Simulation summary

rhombohedral Sc2Te3 (No. 167); r²SCAN+rVV10; atomic volume 30.1 Å^3/atom [experiment: Sc2Te3 (Fddd): volume = 29.41 Å³/atom (298 K, diffraction)]
hexagonal Ta4GaC2S (No. 187); r2SCAN; atomic volume 13.9 Å^3/atom
monoclinic FeZr4Se8 (No. 12); r2SCAN; atomic volume 23.5 Å^3/atom
tetragonal Sr2FeSnO6 (No. 123); r²SCAN+U; atomic volume 12.5 Å^3/atom
orthorhombic TaMnNiPt (No. 47); r2SCAN; atomic volume 13.8 Å^3/atom
triclinic Na2CrTi2Se6 (No. 2); r2SCAN; atomic volume 22.5 Å^3/atom
trigonal LiLaBe2H8 (No. 147); r2SCAN; atomic volume 9.8 Å^3/atom
hexagonal DyCuPb (No. 194); r2SCAN; atomic volume 22.4 Å^3/atom
monoclinic ordered Cs1.5Rb0.5CuP (No. 6); r²SCAN+rVV10; atomic volume 31.1 Å^3/atom
Na3OBr antiperovskite; r2SCAN; atomic volume 18.7 Å^3/atom
cubic K2PaIrO6 (No. 225); r2SCAN; atomic volume 14.0 Å^3/atom
Sc6Ge2AsSe3 (C2/m); r2SCAN; atomic volume 20.8 Å^3/atom
monoclinic Fe2Pd4Cu3 (No. 12); r2SCAN; atomic volume 13.3 Å^3/atom
monoclinic SbP2O7 (No. 14); r2SCAN; atomic volume 13.3 Å^3/atom [experiment: volume = 13.17 Å³/atom (diffraction)]
rhombohedral MgTi2Fe8Ga (No. 160); r2SCAN; atomic volume 13.1 Å^3/atom
orthorhombic Y2Ni4Ga3 (No. 64); r2SCAN; atomic volume 15.5 Å^3/atom
rhombohedral Sc2BiS (No. 166); r2SCAN; atomic volume 21.9 Å^3/atom
CaZn2Al (Cmcm); r2SCAN; atomic volume 19.3 Å^3/atom
triclinic Rb2Pu3O8(TeO3)2 (No. 2); r2SCAN; atomic volume 17.9 Å^3/atom
tetragonal Sc2IrAuC (No. 123); r2SCAN; atomic volume 16.3 Å^3/atom
rhombohedral YbBO3 (No. 167); r2SCAN; atomic volume 11.4 Å^3/atom [experiment: YbBO3 (P63/mcm): volume = 10.53 Å³/atom (diffraction)]
monoclinic Sc2Ti4Ge3N3 (No. 15); r2SCAN; atomic volume 13.5 Å^3/atom
Ca6ZnGa (I4/mmm); r2SCAN; atomic volume 33.2 Å^3/atom
orthorhombic Ta2Nb3O12 (No. 60); r2SCAN; atomic volume 18.2 Å^3/atom
rhombohedral RbNa2PuF6 (No. 146); r²SCAN+U; atomic volume 16.6 Å^3/atom
green phase BaHo2CuO5; r²SCAN+U; atomic volume 13.5 Å^3/atom [experiment: volume = 13.67 Å³/atom (diffraction)]
rhombohedral La2YAg2Al7 (No. 166); r2SCAN; atomic volume 20.6 Å^3/atom
cubic ordered Sr0.5Ca0.5Rh2 (No. 216); r2SCAN; atomic volume 18.3 Å^3/atom
rhombohedral SrPuCl6 (No. 148); r²SCAN+U; atomic volume 31.2 Å^3/atom
triclinic KCdCo2Br8 (No. 1); r²SCAN+U+rVV10; atomic volume 29.7 Å^3/atom
monoclinic Fe2Ni5Ir2 (No. 12); r2SCAN; atomic volume 11.9 Å^3/atom
rhombohedral Rb4Sc3PuTe8 (No. 166); r²SCAN+rVV10; atomic volume 34.9 Å^3/atom